First-principles data

When the (11-20) rhombohedral CdZn4S2Te3 surface (space group R3m, #160) (thickness t = 6.2 Å) is calculated with HISS+SOC, the ionization energy is 6.2 eV.

When the (100) monoclinic InGa3Al2P6 surface (space group C2, #5) (thickness t = 11.7 Å) is calculated with BEEF-vdW, the ionization energy is 5.8 eV.

We ran HSE06 on the (010) surface of KNaPdS2 (space group Cmc21) (16.5 Å film) and found that its ionization energy is 4.2 eV.

We ran r2SCAN on the (001) surface of SnNb2O6 (space group C2/c) (11.1 Å film) and found that its ionization energy is 6.9 eV.

Experimentally, Cu2O (Pn-3m) has an ionisation energy of 5.15 eV (photoemission threshold). We ran PBEsol on the (110) surface of Cu2O (space group Cmcm) (13.1 Å film) and found that its ionization energy is 5.5 eV.

We ran HSE06 on the (11-20) trigonal TlGeSbBr6 surface (space group P312, #149) (thickness t = 14.3 Å) and found that its ionization energy is 6.6 eV.

We ran HSE06 on the (100) monoclinic Cu2ZrS3 surface (space group C2/m, #12) (thickness t = 9.1 Å) and found that its ionization energy is 5.7 eV.

When the (110) surface of Al2NP (space group Pmc21) (9.0 Å film) is calculated with PBEsol, the ionization energy is 5.4 eV.

When the (010) monoclinic CaTi2WO8 surface (space group C2/m, #12) (thickness t = 9.6 Å) is calculated with HSEsol+SOC, the ionization energy is 8.0 eV.

When the (100) surface of LiAuS2 (space group C2/m) (16.8 Å film) is calculated with BLYP, the ionization energy is 5.7 eV.

We ran PBEsol on the (100) monoclinic In3P2As surface (space group C2, #5) (thickness t = 18.9 Å) and found that its ionization energy is 5.0 eV.

Experimentally, CeO2 (Fm-3m) has an ionisation energy of 7.7 eV (film, (111) face, photoelectron spectroscopy). We ran PBEsol+D3(BJ) on the (111) cubic CeO2 surface (thickness t = 6.2 Å) and found that its ionization energy is 6.3 eV.

When a 2D form of Sb2Se2S is calculated with HSE06@PBE (remark: doubtful), the ionization energy is 5.6 eV.

We ran HISS on the (11-20) rhombohedral SrCaNI surface (space group R-3m, #166) (thickness t = 3.9 Å) and found that its ionization energy is 3.9 eV.

We ran HISS on the (100) orthorhombic CdHg4S2Se3 surface (space group Imm2, #44) (thickness t = 6.4 Å) and found that its ionization energy is 6.2 eV.

We ran PBEsol on the (101) tetragonal BeCu2I4 surface (space group I-42m, #121) (thickness t = 10.5 Å) and found that its ionization energy is 5.3 eV.

When a (11-20) surface slab of NaAcTe2 (≈9-Å-thick layer, film plane {110} in the underlying cubic frame, outermost Ac exchanged for Bi) is calculated with HSEsol, the ionization energy is 5.5 eV.

We ran r2SCAN on the (100) orthorhombic ordered Mg0.5Hg0.5S surface (space group Pna21, #33) (thickness t = 3.5 Å) and found that its ionization energy is 6.1 eV.

When a (11-20) film of Li2TlAsI6 (about 11 Å thick (on the ordered crystal's own axes)) is calculated with LDA, the ionization energy is 6.3 eV.

We ran r2SCAN+D3(BJ)-ATM on Cl_I (site 1 of 2) in a sheet of ZrI2 (on 1 of 24 sublattice sites) and found that its ionization energy is 4.3 eV.

We ran LDA on the (010) surface of AgTeI (space group C2/m) (4.2 Å film) and found that its ionization energy is 5.3 eV.

We ran PBEsol on the (110) orthorhombic Sb2OS2 surface (space group Cmc21, #36) (thickness t = 11.1 Å) and found that its ionization energy is 5.6 eV.

When a 2D form of monoclinic TiMn2S6 (space group C2/m, #12) (layer number N = 1) is calculated with HSE06 (remark: doubtful: this k-mesh is coarse for a metal), the ionization energy is 6.0 eV.

We ran HISS+SOC on the (11-20) surface of InAl3P2Sb2 (space group P3m1) (10.4 Å film) and found that its ionization energy is 5.5 eV.